* monoclinic ordered In1.5Ga0.5SSe2 (Cm): HSE06 hybrid DFT theoretical energy gap 2.28 eV
* trigonal IrAl3 (P-3m1): M06-SX theoretical energy gap 0.00 eV
* monoclinic CaBiS2Br (C2/m), +3% (010) biaxial strain, out-of-plane dimension fixed: RS-DDH+SOC theoretical energy gap 2.60 eV
* RbK2TlI4 (P2/m): DD-RSH-CAM theoretical energy gap 5.47 eV
* cubic VCoSi (F-43m): TASK theoretical energy gap 0.86 eV
* wolframite-type NiMoO4 (P2/c): DFT (PBEsol) (remark: not the ground state; doubtful: the gap is so narrow that the bands may be crossed or inverted) theoretical energy gap 0.10 eV [observed: band gap = 1.7 eV (polycrystal, 295 K, optical reflectance edge)]
* triclinic K4H4TeS3 (P1): r2SCAN meta-GGA theoretical energy gap 1.38 eV
* monoclinic MoVSi2 (P2/m), same cell size and shape as TiVSi2: WC theoretical energy gap 0.00 eV
* tetragonal NaLiSe (P4/nmm): rMS-RPBEl theoretical energy gap 2.97 eV
* RbTlO2 (R3m), on the lattice of KTlO2: DD-RSH-CAM theoretical energy gap 3.16 eV
* monoclinic ordered Hf0.5ZrTi0.5N (Pm): HSEsol theoretical energy gap 0.00 eV
* tetragonal LaMgGa2Al (I-4m2): HSE06 hybrid DFT theoretical energy gap 0.00 eV